C5H10N2NiO8 (P-1): theory against experiment

Volume: calculated: rVV10 9.331 Å³/atom; BEEF-vdW 9.885 Å³/atom; DFT-LDA 8.531 Å³/atom; r2SCAN+rVV10 9.068 Å³/atom | experiment: 9.37 Å³/atom (200 K, diffraction)